Computed values

SnGeTe2 (R-3m), +0.8% biaxial strain in the (0001) plane
functional: DFT (PBEsol)
energy relative to the unstrained cell: 0.875 meV/atom
mean in-plane stress, positive in tension: 0.651 GPa

Pt8GeSi7 (Cm), -0.5% biaxial strain in the (010) plane
functional: DFT (PBE)
lattice constant a: 12.01 Å
lattice constant b: 7.333 Å
lattice constant c: 5.647 Å
density: 12.22 g/cm³
mean distance to the nearest neighbour: 2.444 Å
shortest distance from Ge to its first shell of neighbours: 2.523 Å

cubic V4GaS8
functional: DFT (PBE)
energy of formation: -0.92 eV per atom

InS (indium sulfide) (P-6m2), keeping the InSe lattice
functional: HSE06@PBE
theoretical smallest direct gap: 1.029 eV
experiment: unstrained InS (β, orthorhombic): smallest direct gap = 2.58 eV

MnV2O6 (C2/m), at 8 GPa
functional: DFT (PBE)
largest spin moment on one atom: 4.111 μB

LaSnAlTiO6 (F-43m), +2% [111] uniaxial strain
functional: DFT (PBEsol)
remark: doubtful: the cell's symmetry or starting geometry may have kept it from a lower structure
theoretical smallest direct gap: 2.133 eV

Cd3Zn3S5Se (P3m1)
functional: DFT (r2SCAN)
mean electron mass: 0.16 electron masses

ZrS2 (zirconium sulfide), 2D sheet
functional: hybrid DFT (HSE06)
ionization potential: 6.94 eV

YScInAlO6 (R3), -1.5% [1-100] uniaxial strain
functional: DFT (PBE)
lattice constant c: 14.34 Å
density: 5.131 g/cm³
mean distance to the nearest neighbour: 2.017 Å
shortest distance from O to its first shell of neighbours: 1.949 Å
longest distance from O to its first shell of neighbours: 2.401 Å
mean transverse strain: 0.529 %

HfGeO4 (P-42_1m)
functional: DFT (PBE)
remark: without LO-TO splitting
top optical phonon: 787 cm⁻¹

In3GaS4 (indium gallium sulfide), 2D sheet, +0.5% equibiaxial in-plane strain
functional: DFT (PBE)
mean electron mass: 0.24 electron masses

4H-SiC (P6_3mc), -1% (0001) biaxial strain
functional: PET-OMat-S (machine-learned potential)
volume: 10.3 Å³ per atom
experiment: unstrained SiC (R3m): volume = 10.35 Å³/atom (diffraction)

NiPt intermetallic (Pm-3m)
functional: DFT (PBE)
density of states within about 0.2 eV of the Fermi level: 1.655 states/eV per atom
energy relative to the P4/mmm structure: 81.89 meV/atom

Sr2TaSnO6 (Fm-3m)
functional: DFT (PBE)
density of states within about 0.2 eV of the Fermi level: 0.200 states/eV per atom

HfSSe (R3m), +1% [1-100] uniaxial strain
functional: DFT (PBE)
hole mass (harmonic mean over directions): 0.344 m_e
energy relative to the unstrained cell: 0.385 meV/atom
uniaxial stress, positive in tension: 0.690 GPa

InP (indium phosphide) (P-6m2)
functional: hybrid DFT (HSE06)
theoretical band gap: 0.00 eV
experiment: InP (phase not stated): band gap = 1.41 eV (77 K)